Calculated properties

| Compound | Space group | System | experiment | Functional | Remark | Result |
|---|---|---|---|---|---|---|
| rutile titanium dioxide | - | - | TiO2 (anatase, I41/amd): electron mass 1 m_e (approximate) | AM05 | doubtful | mean electron effective mass 0.81 electron masses |
| InGa4AlN6 | Cm | +1% uniaxial strain along [100] | - | MACE-MPA-0 (machine-learned potential) | - | energy relative to the unstrained cell 0.904 meV/atom; uniaxial stress, positive in tension 2.388 GPa |
| MgF2 | Imma | started as Imma | MgF2 (P42/mnm): band gap 12.0 eV | GW (G0W0 from PBE) | - | calculated band gap 11.00 eV |
| Cd2SbTaAs4 | Pmm2 | - | - | WC | - | calculated band gap 0.00 eV |
| cuprite cuprous oxide | - | - | shear modulus 10.3 GPa (Cu2O type, 293 K, Hill average from single-crystal elastic constants, ultrasonic pulse), Young's modulus 30.12 GPa, C11 121 GPa (cuprite, simple cubic, quoted earlier experiment), C12 105 GPa (cuprite, simple cubic, quoted earlier experiment), C44 12.1 GPa (pulse-echo) | DFT (r2SCAN) | - | shear modulus (Hill average) 8.66 GPa; Young's modulus (Hill average) 25.40 GPa; elastic constant C11 145.7 GPa; elastic constant C12 121.8 GPa; elastic constant C44 6.97 GPa |
| CuAlW2O8 | P2 | - | - | MACE-MPA-0 (machine-learned potential) | without LO-TO splitting | highest zone-center phonon frequency 785 cm⁻¹ |
| manganese(II) oxide (MnO) | R-3m | uniaxial strain ε = -1% along [11-20] | - | PET-OMat-S (machine-learned potential) | doubtful | energy relative to the unstrained cell 0.611 meV/atom; uniaxial stress, positive in tension -1.694 GPa |
| Pb3SnTi2O9 | P4/mmm | - | - | PBE0 | - | calculated band gap 3.67 eV |